First-principles data

MoWN2 in Pmc2_1, +1.5% biaxial strain in the (100) plane by SevenNet-l3i5 (machine-learned potential) => strain energy 9.115 meV per atom, mean in-plane normal stress in the tension-positive convention 9.447 GPa
Ga2SeS in P-6m2 by PBE+D3(BJ) (remark: doubtful) => one-third of the trace of the high-frequency dielectric tensor 7.174, n_avg (long-wavelength limit, mean over directions) 2.678; vs lab value: Ga2SeS (alloy, P63/mmc): electronic permittivity 6.21 (single-oscillator fit of optical refractive index)